1. tetragonal HfO2: rVV10 volume per atom 11.4 Å³/atom; vs experiment: HfO2 (P21/c): volume 11.53 Å³/atom (diffraction)
2. fluorite CdF2 (Fm-3m), +2% biaxial strain in the (111) plane: PBE0@PBE calculated band gap 5.68 eV; vs experiment: unstrained CdF2 (Fm-3m): band gap 8.0 eV (approximate)